Calculated properties

| Formula | Space group | System | expt. | Functional | Remark | Result |
|---|---|---|---|---|---|---|
| NaLaHf2O6 | I-42m | - | - | BLYP | - | harmonic average of the effective mass of holes over crystal directions 1.290 m_0 |
| TiSiC2 | R3m | uniaxial strain ε = +1.2% along [0001] | - | DFT-LDA | - | strain energy 1.746 meV atom⁻¹; uniaxial normal stress (compression negative) 4.147 GPa |
| V5Mn5Si6 | P31m | constrained to the Nb5Mn5Si6 lattice | - | DFT (PBE) | - | electronic DOS in a window of about ±0.4 eV centered on the Fermi energy 0.890 states/eV per atom; spin polarization ratio near the Fermi energy -3.77 %; maximum site-projected spin moment 3.043 μB |
| defect chalcopyrite HgAl2Te4 | - | at 4 GPa | - | DFT (PBE) | - | computed VBM–CBM gap 0.94 eV |
| ordered Ga0.4Al0.6P0.6As0.4 | R3m | (0001)-plane biaxial strain: +0.75% | - | PBEsol+D3 | - | harmonic average of the effective mass of holes over crystal directions 0.227 m_0 |
| WSe3 | Pm-3m | - | - | DFT (PBEsol) | - | electronic DOS in a window of about ±0.2 eV centered on the Fermi energy 0.685 states/eV per atom; mean Fermi velocity ⟨vF⟩ 5.985 10⁵ m/s; Hill shear modulus 31.59 GPa; Young's modulus E in the Hill approximation 84.21 GPa; C11 188.7 GPa; C12 31.54 GPa |
| fluorite hafnium(II) hydride | - | - | - | DFT (PBE) | doubtful: the cell is unstable against strain in DFT | C11 92.78 GPa; C12 177.2 GPa; C44 -42.40 GPa |
| 2H-Si0.5Ge0.5 | - | uniaxial strain ε = +2.4% along [11-20] | Si0.5Ge0.5 (diamond-type random alloy, Fd-3m): highest zone-centre phonon = 490 cm⁻¹ (film, 300 K, Raman scattering) | DFT-LDA | without LO-TO splitting | highest-frequency Γ mode without LO–TO splitting 410 cm-1 |
| ordered Rb0.5Na0.5BiO2 | C2 | - | - | DFT (PBE) | - | me* 0.61 m_0 |
| LaScSi2O7 | C2 | (010)-plane biaxial strain: +2.4% | - | r2SCAN meta-GGA | - | harmonic average of the effective mass of holes over crystal directions 2.364 m_0; strain energy 10.98 meV atom⁻¹; direction-averaged in-plane stress σip (positive for tension) 5.890 GPa |
| ZrSiGe2 | Pmm2 | - | - | MACE-MPA-0 (machine-learned potential) | - | lowest ω_opt(Γ) (< 0 if imaginary) -70.13 cm-1 |
| Cs2Se | P63/mmc | at 0.5 GPa | - | GW (G0W0 from PBEsol) | - | computed VBM–CBM gap 3.29 eV |